compound & space group & case & experimental value & method & remark & result \\
\hline
CuGaSn & Fmmm & - & - & PBEsol & - & lowest Γ-point phonon frequency excluding acoustic modes (imaginary reported as negative) 73.93 cm^-1 \\
tetragonal KHI$_{2}$ & I4/mcm & ε$_{biax}$ = +1.5% in the (001) plane & - & PET-OMat-S (machine-learned potential) & - & cell volume per atom 37.8 Å³/atom \\
rhombohedral Cu$_{2}$PdLa & R3m & - & - & PBEsol & - & ΔE$_{f}$ -0.33 eV/atom \\
trigonal Al$_{5}$Ru & P$\bar{3}$m1 & - & - & PBEsol & - & compression modulus 106 GPa \\
CoPt3Al4 & R3 & at 1.5 GPa & - & EAM (force field) & - & lowest Γ-point phonon frequency excluding acoustic modes (imaginary reported as negative) 54.51 cm^-1 \\
CoCu2 & P-62m & - & - & r²SCAN+rVV10 & - & ΔE$_{f}$ 0.25 eV/atom \\
orthorhombic In$_{4}$P$_{3}$Sb & Pmm2 & - & - & HSE06 & doubtful & direction-averaged hole mass m$_{h}$ (harmonic mean) 0.135 m_e \\
In₂GaAlN₂P₂ & No. 38 & - & - & HSE06 & - & cell volume per atom 17.4 Å³/atom \\
monoclinic Cd$_{2}$I$_{3}$Cl$_{3}$ & C2 & ε$_{biax}$ = +3% in the (001) plane & - & PBEsol & - & lowest Γ-point phonon frequency excluding acoustic modes (imaginary reported as negative) 20.66 cm^-1; one-third of the trace of the high-frequency dielectric tensor 3.212; direction-averaged n(0) 1.792 \\
tetragonal CdAg$_{2}$Se$_{4}$ & I4$_{1}$/a & pressure: 6 GPa & - & LDA & - & cell volume per atom 19.9 Å³/atom \\
wurtzite magnesium telluride & - & pressure: 3 GPa & MgTe (P63mc) at ambient pressure: volume 33.00 Å³/atom (diffraction) & r2SCAN & - & cell volume per atom 31.5 Å³/atom \\
orthorhombic GaAl$_{3}$N$_{2}$As$_{2}$ & Cmm2 & - & - & HISS & - & cell volume per atom 15.6 Å³/atom \\
Mo4N3 & I4/mmm & - & - & HSE06 & - & ΔE$_{f}$ -0.11 eV/atom \\
cubic magnesium methanide & Fm$\bar{3}$m & +2.25% biaxial strain parallel to (110), zero out-of-plane strain & - & r2SCAN & - & total (electronic + ionic) dielectric constant 16.8 \\
orthorhombic MgZrSc$_{2}$ & Pmmm & - & - & PBEsol & - & D$_{calc}$ 3.743 g/cm^3; avg. NN distance r$_{NN}$ 3.116 Å; a 3.184 Å; unit-cell edge length b 4.431 Å; c-axis lattice parameter 6.459 Å; average distance from the Mg site to its 12 nearest neighbors 3.209 Å \\
tetragonal Bi$_{2}$AgLa & P4/nmm & - & - & HSE06 & - & computed energy band gap 0.00 eV \\
rhombohedral carbon diselenide & R$\bar{3}$c & - & - & PET-OMAD-S+D3(BJ) (machine-learned potential) & - & cell volume per atom 24.8 Å³/atom \\
LaZrPO6 & P312 & - & - & MACE-MPA-0 (machine-learned potential) & without LO-TO splitting & highest Γ-point phonon frequency 687 cm^-1 \\
Rb2ZnO2 & I4/mmm & - & - & PBEsol & - & computed minimum direct band gap 2.027 eV \\
tetragonal AlNbN$_{2}$ & I4$_{1}$/amd & - & - & PBEsol & - & computed energy band gap 0.00 eV \\
tetragonal KBSiS$_{4}$ & I$\bar{4}$ & - & - & r2SCAN & - & m$_{e}$* 0.81 m_e \\
trigonal Cd$_{3}$MgSeTe$_{3}$ & P3m1 & under uniaxial strain of -0.75% in the [11$\bar{2}$0] direction & - & HSEsol & - & computed energy band gap 1.34 eV \\
AlGaIn₂P₄ & No. 156 & - & - & PBEsol+SOC & without LO-TO splitting & highest Γ-point phonon frequency 432 cm^-1 \\
tetragonal Al$_{3}$Cu$_{4}$Ti & I4/mmm & - & - & HSE06 & doubtful: it relaxed to a cell whose proportions differ from the given one's by over 8% & cell volume per atom 13.5 Å³/atom \\
Hg5Se4Te & R3m & - & - & r2SCAN & - & D$_{calc}$ 7.820 g/cm^3; avg. NN distance r$_{NN}$ 2.689 Å; a 4.429 Å; c-axis lattice parameter 54.23 Å; average distance from the Hg site to its 4 nearest neighbors 2.713 Å \\
tetragonal ZnPd$_{2}$Ti & P4/mmm & - & - & optB86b-vdW & - & cell volume per atom 14.9 Å³/atom \\
PdNiAgIn2 & P3m1 & at 8 GPa & - & r2SCAN & - & phonon-limited in-plane resistivity ρ$_{ab}$ at 300 K 8.081 uOhm cm; c-axis electron-phonon resistivity at 300 K 13.14 uOhm cm; total EPC strength λ 0.375; mean free path l$_{e}$ of conduction electrons at 300 K 10.58 nm \\
B20 AlPt & P2$_{1}$3 & ε$_{biax}$ = +1.6% in the (111) plane & - & optPBE-vdW & - & cell volume per atom 15.2 Å³/atom \\
chalcopyrite lithium indium ditelluride & - & ε$_{biax}$ = +0.8% in the (110) plane & unstrained LiInTe2 (tetragonal, I-42d): band gap 1.5 eV (direct) & PBEsol+D3(BJ) & - & computed energy band gap 1.57 eV \\
orthorhombic GaNb & Cmcm & ε$_{biax}$ = -1.5% in the (010) plane & - & HSEsol & without LO-TO splitting & highest Γ-point phonon frequency 325 cm^-1 \\
trigonal Al$_{2}$BAs$_{3}$ & P3m1 & under uniaxial strain of +1% in the [0001] direction & - & r2SCAN & - & energy relative to the unstrained structure 1.150 meV per atom; uniaxial stress (tension positive) 1.844 GPa \\
tetragonal In$_{3}$Ti & I4/mmm & - & - & PBEsol & - & elastic stiffness coefficient c$_{13}$ 47.28 GPa; elastic stiffness coefficient c$_{33}$ 144.2 GPa; elastic stiffness coefficient c$_{44}$ 45.63 GPa; ν$_{VRH}$ 0.263; speed of sound (longitudinal, polycrystalline) 4.314 km s⁻¹; transverse acoustic velocity v$_{T}$ in polycrystalline form 2.446 km s⁻¹ \\